LDA predicts that Y4BiSb3 [Cmmm] (remark: doubtful: it includes the strain energy of another functional's geometry) has a formation energy from the elements of -1.17 eV atom⁻¹. When unstrained CdAs2 (I4122) is measured, the hole mass is 0.094 m_e (along c, cyclotron resonance). GLLB-SC gives CdAs2 [I4122] (-1.6% biaxial strain in the (100) plane) (remark: doubtful) a mh* (harmonic average over directions) of 0.217 m₀. MS-B86bl gives Ti5Ir [Cmmm] an electronic density of states near the Fermi level (within about 0.2 eV) of 1.547 states/eV per atom. EAM (force field) gives Ag7Al3 [C2/m] a V/N of 16.8 Å³/atom. PBEsol gives Pd5Ge [Cmme] (remark: without LO-TO splitting) a highest optical phonon frequency at Γ of 241 cm^-1. PBEsol predicts that ZrTi5AlSb2 [Amm2] has an electronic density of states near the Fermi level (within about 0.2 eV) of 0.474 states/eV per atom. PET-MAD-S 1.6 (machine-learned potential) predicts that Cd7S6Te [R-3m] has a V/N of 21.2 Å³/atom. PBEsol gives RbLiTeBr4Cl2 [C2] a V/N of 33.6 Å³/atom. vdW-DF-cx gives HfTi5Ga2O2 [Amm2] an electronic density of states near the Fermi level (within about 0.2 eV) of 0.642 states/eV per atom. HSE06 predicts that Al4BAs5 [I-4m2] (at the lattice parameters of Al4BP5) has a theoretical lowest direct bandgap of 1.430 eV and a mh* (harmonic average over directions) of 0.290 m₀. HISS+SOC gives Lu2AsTe [P3m1] an electronic density of states near the Fermi level (within about 0.4 eV) of 0.331 states/eV per atom. r2SCAN predicts that Ta2Co9Ni [P4/mmm] has a V/N of 11.6 Å³/atom. When unstrained Sr2TiO4 (I4/mmm) is measured, the band gap is 3.5 eV (powder, UV-Vis against BaSO4). PBEsol predicts that K2NiF4-type Sr2TiO4 (applied [110]–[001] shear of +3%) has a theoretical Eg of 2.00 eV. r2SCAN gives Ca6W2N6O [R-3] a unit-cell parameter a of 7.348 angstrom, a lattice parameter c of 15.77 angstrom, a calculated density of 4.785 g/cm³, an average nearest-neighbor distance ⟨dNN⟩ of 2.112 angstrom, a min. W–1NN distance of 1.851 angstrom and a maximum distance from W to its first-shell neighbors of 1.851 angstrom. MACE-MPA-0 (machine-learned potential) gives CaScMn2Ge2 [P-3m1] a bulk modulus B of 54 GPa. r2SCAN predicts that RbPdAu3C6N6 [P312] (at the lattice parameters of KPdAu3C6N6) (remark: doubtful: the average over energy may be far from the value at the Fermi level itself, and can even change the other way) has an electronic density of states near the Fermi level (within about 0.4 eV) of 0.330 states/eV per atom.